Simulation summary

formula & space group & case & experiment & theory & remark & result \\
\hline
InNaTe2 & I4/mcm, no. 140 & - & - & r²SCAN & - & theoretical smallest direct gap 1.16 eV \\
HI2Sc & R3m, no. 160 & temperature: 300, carriers: holes, doping: 19 & - & phonons at Γ and the response to a field (r²SCAN+D4) & - & static relative permittivity supplied to AMSET 10.1; effective polar optical phonon energy 42 meV \\
AlAsO4 & Cmmm & - & - & time-dependent r²SCAN & - & energy of the dominant peak in the electron energy-loss spectrum from time-dependent DFT 27.1 eV \\
BDy3O9W & P63, no. 173 & - & - & r²SCAN & - & static relative permittivity 15 \\
inverse perovskite OSnSr3 & - & - & - & r²SCAN & - & shear modulus 40 GPa; Young's modulus of elasticity 95 GPa \\
Cl2CsI5Sb2 & Fmm2, no. 42 & - & - & r²SCAN+rVV10 & - & DOS effective mass of electrons m_de 0.79 m₀; electron effective mass in the lightest direction 0.17 m₀; energy separation to the next conduction band at the CBM 0.11 eV; DOS effective mass m_d* for holes 0.70 m₀; m_h* along the lightest direction 0.17 m₀; VB1–VB2 splitting at the VBM 0.20 eV \\
NaSbP2Se6 & P21 & - & - & r²SCAN & without LO-TO splitting & maximum zone-center phonon frequency (no LO-TO splitting) 516 cm^-1 \\
GeLa2NiP & P63/mmc, no. 194 & - & - & r²SCAN & - & cell volume per atom 24 Å³/atom \\
KAg3O2 & Ima2 & - & - & r²SCAN & - & heat of formation -0.5 eV atom⁻¹ \\
SnCl2F2 & Cmce & - & - & r²SCAN+rVV10 & - & magnetic moment 0.0 μ_B/atom \\
scandium orthovanadate & P2/c, no. 13 & - & ScVO4 (I41/a): highest zone-centre phonon 826.1 cm⁻¹ (powder, Raman) & r²SCAN+rVV10 & without LO-TO splitting & maximum zone-center phonon frequency (no LO-TO splitting) 868 cm^-1 \\
KLaSe2 & R-3m, no. 166 & temperature: 300, mass of: K, mass: 23.0 & - & Boltzmann equation in r²SCAN+rVV10, with K's mass set to 23 & - & average lattice thermal conductivity at 300 K (BTE, r2SCAN) with the atomic mass of one element changed 4.46 W m-1 K-1; largest principal value of the r2SCAN BTE lattice thermal conductivity tensor at 300 K with the mass of one element artificially altered 5.68 W m-1 K-1; r2SCAN BTE phonon thermal conductivity κ_ph in the direction of poorest heat conduction at 300 K, with one element assigned a different mass 2.03 W m-1 K-1; ratio of maximum to minimum directional lattice thermal conductivity at 300 K from the Boltzmann transport equation with r2SCAN and an altered atomic mass for one element 2.80; κ_lat (avg., isotopically pure, 300 K, r2SCAN-BTE, mass of one element modified) 4.58 W m-1 K-1; average frequency-normalised phonon broadening at 300 K from Boltzmann transport in r2SCAN with a modified mass for one element 1.2 % \\
GeHfTe4 & Cmc21, no. 36 & - & - & r²SCAN+rVV10 & - & DOS effective mass of electrons m_de 0.67 m₀; electron effective mass in the lightest direction 0.33 m₀; effective electron mass m_n* in the direction of largest mass 0.55 m₀; energy separation to the next conduction band at the CBM 0.00 eV; DOS effective mass m_d* for holes 0.51 m₀; m_h* along the lightest direction 0.29 m₀ \\
C2CdN2O2 & P-3m1, no. 164 & - & - & rev-vdW-DF2 & - & cell volume per atom 15 Å³/atom \\
InBr & Cmcm & - & band gap 2.13 eV (single crystal, 2 K, wavelength-modulated absorption) & DD-r²SCANH with spin-orbit coupling & - & theoretical band-gap energy 1.5 eV \\
niobium(III) nitride & Fm-3m, no. 225 & - & volume 10.52 Å³/atom (diffraction) & r²SCAN+rVV10 & - & cell volume per atom 11 Å³/atom \\
dititanium monoxide & R-3m, no. 166 & - & Ti2O (hexagonal, P-3m1): density 5 g/cm³ (X-ray density) & r²SCAN & - & ρ_calc 5.11 g/cm^3; DOS at the Fermi level 0.453 per eV per atom \\
CaNi2P4 & I4/mmm, no. 139 & - & - & r²SCAN & - & cell volume per atom 16 Å³/atom \\
TcRu2RhB6 & P3m1 & - & - & r²SCAN & - & magnetic moment 0.0 μ_B/atom \\
CaGeN2 & Pna21, no. 33 & - & - & r²SCAN & - & ρ_calc 4.31 g/cm^3; energy above the convex hull of competing phases 9 meV/atom; cohesive energy per atom 4.68 eV atom⁻¹ \\
Ga3P2Si5 & Pmma, no. 51 & treated as non-magnetic & - & r²SCAN & - & ρ_calc 3.33 g/cm^3; cohesive energy per atom 4.04 eV atom⁻¹; DOS at the Fermi level 0.078 per eV per atom \\
Rh5Tc & P-6m2, no. 187 & - & - & GGA-PBEsol & - & square-wire resistivity ρ (w = 8 nm, T = 300 K) 12.9 μΩ·cm \\
BrClZn & I212121, no. 24 & - & - & r²SCAN+rVV10 & - & magnetic moment 0.0 μ_B/atom \\
B2MoRe2 & P4/mbm, no. 127 & - & - & r²SCAN & - & magnetic moment 0.0 μ_B/atom \\